First-principles data

- BaCaGe [Pnma]: r²SCAN+rVV10 net spin moment 0.00 Bohr magnetons per atom
- tetragonal AuHf₄Te₂ [#139]: the learned potential PET-MAD, at its own relaxed structure and not DFT's volume after relaxation with a machine learning potential 23.23 Å^3/atom, MLIP formation energy (MLIP-relaxed structures) -0.629 eV atom⁻¹, ΔE_MLIP vs. competing phases (all phases MLIP-relaxed) 51 meV per atom
- Os6Ir [Pnma]: r²SCAN shear modulus G 266 GPa, elastic modulus 660 GPa
- tetragonal Au₂O₄Pb [#88]: HSE calculated band gap E_g 1.65 eV
- tetragonal AlFeIr₂ [#123]: r²SCAN net spin moment 1.11 Bohr magnetons per atom
- tetragonal RhSn₂ [#140]: r²SCAN net spin moment 0.00 Bohr magnetons per atom
- CoCr2Br6 [Pnnm]: r²SCAN+U+rVV10 cell volume per atom 26.0 Å^3/atom
- marcasite-type cobalt ditelluride: r²SCAN largest site-resolved magnetic moment 1.17 Bohr magnetons, saturation magnetization 0.17 T, unsigned degree of spin polarisation at E_F 100 %, ferromagnetic stabilization energy relative to the lowest competing magnetic order 73 meV per magnetic atom
- monoclinic Br₂H₆NP [#12]: r²SCAN+D4 E_f -0.40 eV atom⁻¹
- hexagonal Ta₄V₃ [#191]: r²SCAN E_f -0.04 eV atom⁻¹
- Cs2AgAuCl6 [P4/mmm]: r²SCAN+rVV10 cell volume per atom 27.9 Å^3/atom [experimental value: Cs2AgAuCl6 (Fm-3m): volume 28.53 Å³/atom (diffraction)]
- ZrSiO [P4/nmm]: r²SCAN cell volume per atom 13.2 Å^3/atom
- FeAl3O6 [Pna21]: r²SCAN+U bulk modulus 210 GPa
- rhombohedral CrF₆Fe [#148], start: HSE06: spin-polarised G0W0 from HSE06 onset of empty d states above E_C in HSE06-based G0W0 0.00 eV
- cubic AlFe₂Mo [#225]: r²SCAN calculated density 7.51 g/cm3, E_compound − E_competing phases 96 meV per atom, E_coh 4.75 eV atom⁻¹, D(E_F) 0.54 per eV per atom
- tetragonal CsSn [#137]: r²SCAN net spin moment 0.00 Bohr magnetons per atom
- rhombohedral Ba₂NiO₆Ta [#166], element: Ni: PBEsol+U+V (U and V by linear response) maximum local magnetic moment (PBEsol+U+V) 1.74 Bohr magnetons
- orthorhombic Bi₄Ti₃Tm [#69]: GGA-PBEsol cell volume per atom 22.6 Å^3/atom
- tetragonal Li₆MnSb₃ [#119]: GGA-PBE net spin moment 0.40 Bohr magnetons per atom
- monoclinic K₆O₇Si₂ [#14]: r²SCAN+rVV10 calculated density 2.74 g/cm3, E_compound − E_competing phases 16 meV per atom, E_coh 4.74 eV atom⁻¹
- tetragonal CuKMnS₂ [#119]: r²SCAN E_f -1.04 eV atom⁻¹
- rhombohedral MgN₂Ti₄ [#160]: r²SCAN net spin moment 0.00 Bohr magnetons per atom
- tetragonal BaLaP₄Rh₄ [#123]: r²SCAN E_f -1.14 eV atom⁻¹
- cubic AcPtSb [#216]: optB86b-vdW E_f -1.03 eV atom⁻¹